Computed values

Sn2Te2SeS in Pm by PW91 (remark: doubtful: it includes the strain energy of another functional's geometry) → formation energy from the elements -0.17 eV/atom
VMoS₄ in P6̄m2 by DFT (r2SCAN) → D(E) averaged from about 0.2 eV below to about 0.2 eV above EF 0.094 states/eV per atom, spin polarization near the Fermi level -50.22 %, maximum atom-resolved spin moment 0.971 μ_B
Y₃Si₆N₁₁ in P4bm, (001) biaxial strain, ε = -1.5% by DFT (r2SCAN) → out-of-plane strain ε⊥ for the (001) orientation 0.494 %
HgPbSe₂, ultrathin sheet, biaxial in-plane strain ε = -0.75% by HSE03 (remark: doubtful) → VBM depth below vacuum 6.17 eV
GeSi₅ in P3m1, at p = 2 GPa by Tersoff (force field) → lowest zone-center optical phonon frequency (negative if imaginary) 116.2 cm^-1
CdRb₂Se₂O₆ in R3̄m by DFT (PBEsol) → volume per atom 17.1 Å3/atom [measured: volume 17.07 Å³/atom (298 K, diffraction)]
Ir₃VZr₂Si₃ in Amm2 by RPBE → calculated energy band gap 0.00 eV
ordered Sn₀.₇₅Ge₀.₂₅Te in R3m by HSE06@PBE → calculated energy band gap 0.19 eV